Computed values

1. SiH2Br2⁺ → Br⁺ + SiH2Br in the gas phase: ωB97M-V//ωB97X-D3(BJ) (remark: not checked against measurements) dissociation energy at 0 K 5.32 eV
2. orthorhombic RuSb in Pnma, lattice parameters b < a < c: r²SCAN lattice constant a 5.876 Å, lattice constant b 3.821 Å, lattice constant c 6.595 Å [experiment: a = 5.961, b = 3.702, c = 6.58 Å (diffraction, on the paper's own axes)]
3. vacancy-compensated Zn-doped Hf0.5Zr0.5O2 (monoclinic, P21/c) with 3.12% Zn on cation sites and 1.56% vacancies on O sites, in-plane lattice fixed to the polar phase's (111) plane at 0% biaxial strain, most stable orientation of this phase, one Zr16Hf15ZnO63 special quasirandom structure: LDA (remark: not checked against measurements; the monoclinic phase is strongly distorted) mean static permittivity (at fixed strain) 26.6, static permittivity normal to the film (at fixed strain, with its long axis at about 55° to the film's normal, its twofold axis at about 55° to the film's normal and the normal within its acute angle) 22.5, mean optical permittivity 5.10, lowest principal static permittivity (at fixed strain) 17.2, middle principal static permittivity (at fixed strain) 23.2, highest principal static permittivity (at fixed strain) 39.3
4. gaseous SiH3(CF3)⁻, doublet, anion of: (trifluoromethyl)silane: ωB97X-D3(BJ) (remark: the ion is at best metastable) shortest Si-H distance (center to ligand) 1.509 Å, longest Si-H distance (center to ligand) 1.586 Å, Si-C distance 2.068 Å, smallest C-Si-H angle 91 degrees, largest C-Si-H angle 167 degrees, smallest H-Si-H angle 97 degrees
5. reaction chain-C6* → CCCCC* + C* on Al/Ir-terminated IrAl(110), chain-C6: a chain of bare carbon atoms: optB88-vdW//rev-vdW-DF2 (remark: the same calculation in rev-vdW-DF2 missed its lab check) activation barrier from the adsorbed reactant 1.97 eV
6. zinc-blende InP, Ir dopant on an In site, total spin moment of 1 μB in the +1 charge state and 2 μB in the 0 charge state: DD-r2SCAN (remark: the spin is unsure) transition level above valence band (+1/0) 0.74 eV, transition level below conduction band (+1/0) 0.74 eV
7. amorphous phase of In-Ga-Zn-O with 5:1:3 cation stoichiometry, In atom (bonded to 6 O; 3.71 Å from the defect) at an O vacancy holding one H (charge +1; as H on metal; the missing O was bonded to 3 In and 1 Zn; nearest metals In at 2.0 Å, In at 2.2 Å, Zn at 2.2 Å, In at 2.7 Å and In at 3.5 Å): HSE06 on r2SCAN geometries (remark: such values missed their lab check, which had only other elements; a learned potential made the glass) quadrupole coupling C_Q of ¹¹⁵In 158 MHz
8. CH3-functionalized a-SiO2 with 4.1 Si-CH3 sites per nm², Al atom (in C2H6Al; bonded to 2 C, and to O of the surface) of reacted AlMe3 (split into C2H6Al (on O) and CH3 (on Si)), at a coverage of 0.69/nm²: PBEsol ΔSCF on r2SCAN+rVV10 geometries (remark: not checked against measurements; one small patch, and a learned potential made the glass; other products may be lower) core-level Al 2p3/2 binding-energy shift (relative to Al bonded to 3 C in gaseous AlMe3) -0.20 eV
9. low-density amorphous InGaZnO4 (5.53 g/cm³), In atom (bonded to 5 O; 3.74 Å from the defect) at an O vacancy holding one H (charge +1; as H on metal; the missing O was bonded to 3 Ga and 1 Zn; nearest metals Ga at 2.1 Å, Zn at 2.2 Å, Ga at 2.4 Å, Ga at 2.5 Å and Ga at 3.1 Å): HSE06 on r2SCAN geometries (remark: such values missed their lab check, which had only other elements; a learned potential made the glass; the structure isn't a minimum in HSE06) quadrupole coupling C_Q of ¹¹⁵In 255 MHz
10. an isolated pair of neutral Y and Pd atoms, lowest electronic state found: scalar-relativistic r2SCAN energy of the next electron configuration found above the lowest (1.3 Å apart) 0.13 eV, energy of the next electron configuration found above the lowest (1.4 Å apart) 0.04 eV, energy of the next electron configuration found above the lowest (1.5 Å apart) 0.20 eV, energy of the next electron configuration found above the lowest (1.6 Å apart) 0.36 eV, energy of the next electron configuration found above the lowest (1.8 Å apart) 0.61 eV, energy of the next electron configuration found above the lowest (2 Å apart) 0.54 eV
11. O-transfer step from adsorbed COOH to the Mo(321) surface, COOH* → COH* + O*: harmonic transition-state theory on r2SCAN+rVV10//rev-vdW-DF2 (remark: the same calculation in rev-vdW-DF2 missed its lab check on barriers) log10 of the forward rate constant in s⁻¹ (200 °C) 6.7, log10 of the forward rate constant in s⁻¹ (300 °C) 7.7, log10 of the forward rate constant in s⁻¹ (400 °C) 8.5, log10 of the backward rate constant in s⁻¹ (300 °C, per site at unit coverages) -4.2
12. amorphous phase of In-Ga-Zn-O with 2:3:1 cation stoichiometry, In atom (bonded to 6 O; 3.18 Å from the defect) at interstitial H (charge +1; as a hydroxyl; nearest metals Ga at 2.4 Å, Ga at 2.5 Å, Ga at 2.8 Å, Ga at 2.8 Å and In at 3.2 Å): r²SCAN (remark: not checked against measurements; a learned potential made the glass; without the cell's charged background, about 0.2 eV higher per unit of positive charge; with the core hole its sign may differ) initial-state In 1s binding-energy shift (relative to its element's mean in the defect-free film) -0.05 eV, initial-state In 1s binding-energy shift (relative to the same atom without the defect) 0.27 eV